Computed values

Cu3As (tricopper arsenide) (P6_3/mmc) / r2SCAN / cell volume per atom 13 Å³/atom; vs observed: Cu3As (P-3c1): volume = 13.48 Å³/atom (diffraction)
WP (tungsten phosphide) (P-6m2) / r2SCAN / cell volume per atom 14 Å³/atom; vs observed: WP (Pnma): volume = 14.39 Å³/atom (diffraction)
YBiAlTe3 (P-3m1) / r2SCAN+D4 / cell volume per atom 35 Å³/atom
LaAsO (Cmcm) / LDA / cell volume per atom 19 Å³/atom
SnZn2SiAs4 (I-4) / r2SCAN / cell volume per atom 23 Å³/atom
Pb2Nb2Te (P4/nmm) / r2SCAN+rVV10 / cell volume per atom 25 Å³/atom
HgSrBaGe (P4/nmm) / r2SCAN / cell volume per atom 32 Å³/atom
GaCrV2 (F-43m) / r2SCAN / cell volume per atom 14 Å³/atom
Be2GeSiAs4 (I-4) / HSE06 / cell volume per atom 19 Å³/atom
Ba2AlNbO6 (barium aluminum niobate) (Fm-3m) / HSE06 / cell volume per atom 13 Å³/atom
TlGe2PTe4 (Cmmm) / r2SCAN / cell volume per atom 28 Å³/atom
Pd3Pt2In3 (Cmmm) / r2SCAN / cell volume per atom 17 Å³/atom
AuCdCsTe2 (Cccm) / r2SCANh / cell volume per atom 37 Å³/atom
NH4LiSeO4 (Pna2_1) / r2SCAN / cell volume per atom 11 Å³/atom; vs observed: volume = 10.64 Å³/atom (diffraction)
Mg9Y (Cmmm) / r2SCAN / cell volume per atom 24 Å³/atom
Sc5S4Cl2 (P3m1) / r2SCAN / cell volume per atom 19 Å³/atom